We ran r2SCAN on MoGeAs (C2/m) and found that its D_calc is 8.00 g/cc, its decomposition energy (negative if stable) is 55 meV atom⁻¹, its atomisation energy per atom is 4.29 eV per atom and its DOS at E_F is 0.11 per eV per atom. When IrCu₄₈Sn₁₅ (Fmm2) is calculated with r2SCAN, the bulk modulus K is 125 GPa. When Zr₃GaC₂(0001) (P6₃/mmc) is calculated with r2SCAN, the γ_surf is 1.9 J/m2. When Cu₂CdGeSeS₃(010) (Pmn2₁) is calculated with r2SCAN, the γ_surf is 0.2 J/m2. When liebenbergite (Ni₂SiO₄) is calculated with HSE06 (on a learned potential's structures, which DFT didn't relax again where its forces were small, with any size correction from that potential's own relaxations, and in HSE06's lattice), the lowest barrier to long-range interstitial Cu migration with the HSE06 hybrid functional is 0.958 eV. We ran r2SCAN+U on Ba3MnNb2O9 (P-3m1) and found that its formation enthalpy is -3.2 eV per atom. When Er2Cr2C3 (C2/m) is calculated with r2SCAN (remark: 4f moments left out), the site magnetic moment (max.) is 0.75 μB, the magnetisation μ_0M is 0.00 T, the magnitude of the spin polarization at the Fermi level is 0.00 % and the E(lowest non-FM order) − E(FM) is -7 meV per magnetic atom. We ran r2SCAN on Sc₅Ir₃ (P6₃/mcm) and found that its formation enthalpy is -0.9 eV per atom. We ran r2SCAN on Sc₃Ga₅O₁₂(100) (Ia3̄d) and found that its γ_surf is 1.4 J/m2. We ran HSE06 on Sr₂ScGaO₅ (Ima2) and found that its computed energy gap is 4.5 eV. When CaHfO₃ (I4/mcm) is calculated with HSE06, the formation enthalpy is -3.4 eV per atom. Experimentally, CaHfO3 (Pnma) has a formation enthalpy of -433 kcal/mol (298 K). We ran r2SCAN on NiGe(BO3)2 (R-3) and found that its computed energy gap is 3.3 eV. When SrCa₂In₆O₁₂ (P6̄) is calculated with HSE06, the magnetic moment per atom is 0.0 Bohr magnetons per atom. When Na₃Sn₄S₈(001) (C2/m) is calculated with RPBE (remark: on the Na3SnS3 side of (001), O next to Sn, H to S), the RPBE energy barrier for dissociative chemisorption of H₂O(g) is 0.29 eV, the DFT-RPBE H₂O dissociation barrier relative to the adsorbed molecule is 0.67 eV, the E_TS for H₂O dissociation in RPBE is 0.29 eV and the RPBE dissociative adsorption energy of H₂O (adjacent fragments) is -0.12 eV. We ran r2SCAN on AgTaS3 (Cmcm) and found that its volume is 19 Å3/atom. As measured, it has a volume of 18.39 Å³/atom (diffraction). We ran r2SCAN+rVV10 on zinc blende BePo(110) (F4̄3m) and found that its semilocal electron affinity χ = E_vac − E_C is 2.97 eV and its ionisation potential from a semi-local functional is 4.86 eV. When Ba₇TiTa₁₆O₄₈ (P3̄1m) is calculated with r2SCANh, the formation enthalpy is -3.2 eV per atom. When CdC₂N₄H₈S₂Br₂ (Pnma) is calculated with r2SCAN+rVV10, the magnetic moment per atom is 0.0 Bohr magnetons per atom. When Y₃U₂Ru₄ (C2/m) is calculated with r2SCAN, the volume is 22 Å3/atom. When Zr₅NiSb₃(112̄0) (P6₃/mcm) (non-spin-polarized) is calculated with PBEsol, the E_vac − E_F is 4.1 eV. When a neutral O vacancy in Sr2RuTaO6 (C2/m) (O-rich) is calculated with r2SCAN, the defect formation energy is 5.0 eV. We ran r2SCAN on LaNbO₄ (Cmc2₁) and found that its formation enthalpy is -3.4 eV per atom. We ran r2SCAN on ordered Ba₀.₅Ca₀.₅O (Pnma) and found that its formation enthalpy is -2.9 eV per atom. When W₂OsAl₂ (I4/mmm) is calculated with r2SCAN, the magnetic moment per atom is 0.0 Bohr magnetons per atom. We ran r2SCAN on AgV₄O₁₀ (Cm) and found that its D_calc is 4.21 g/cc, its decomposition energy (negative if stable) is 11 meV atom⁻¹, its atomisation energy per atom is 5.63 eV per atom and its DOS at E_F is 0.19 per eV per atom. We ran r2SCAN on ScAgSn (P6̄2m) and found that its r²SCAN adsorption energy of H is -0.91 eV, its r²SCAN adsorption energy of Cl is -2.85 eV and its r²SCAN adsorption energy difference ΔE_H* − ΔE_Cl* is 1.94 eV. When Zr₄SiN₂ (Cmcm) is calculated with PBEsol, the elastic shear modulus is 100 GPa and the Young's modulus E is 254 GPa. We ran HSE06 on Zn2InPN4 (Pc) and found that its computed minimum vertical gap between the valence and conduction bands is 3.07 eV and its computed band gap including spin-orbit coupling is 2.98 eV. We ran G0W0@r2SCAN (with r2SCAN's spin-orbit coupling added) on Ca3Ga2O6 (I4/mmm) and found that its computed spin-orbit-corrected G0W0 minimum direct gap is 4.82 eV and its computed E_g,dir − E_g (G0W0+SOC) is 0.87 eV. When Pt₂GaSb (P6̄m2) is calculated with r2SCAN, the D_calc is 12.80 g/cc, the decomposition energy (negative if stable) is 42 meV atom⁻¹, the atomisation energy per atom is 4.74 eV per atom and the DOS at E_F is 0.36 per eV per atom. When a neutral missing copper atom (v_Cu) in CuAlSeS (Cc) (copper chemical potential at its upper limit) is calculated with r2SCAN, the defect formation energy is 0.4 eV. When AgUF₆(102) (P4₂/mcm) is calculated with r2SCAN+rVV10, the ionization potential (IP) is 7.1 eV.